* zinc-blende GaN [F-43m], -1.6% biaxial strain in the (001) plane: GFN1-xTB (tight binding) atomic volume 12.7 Å3/atom; vs measured: unstrained GaN (P63mc): volume 11.52 Å³/atom (diffraction)
* K3VO4 [I-42m]: PBEsol frequency of the lowest Γ-point optical mode (negative values denote imaginary frequencies) 68.31 cm⁻¹, mean clamped-ion dielectric constant 2.618, long-wavelength index of refraction (isotropic average) 1.618, birefringence (ne − no) 0.000
* BiNa2CsBr6 [No. 146], +2.4% (0001) biaxial strain, out-of-plane dimension fixed: WC total energy per atom referenced to zero strain 3.485 meV per atom, average of the two in-plane principal stresses (tension taken as positive) 0.612 GPa
* GaAl3Mg2O8 [No. 8]: r2SCAN highest Gamma-point phonon wavenumber of the calculated cell 792.3 cm⁻¹, ΔE_mix vs. Cmcm MgAl2O4 and Cmcm MgGa2O4 5.323 meV per atom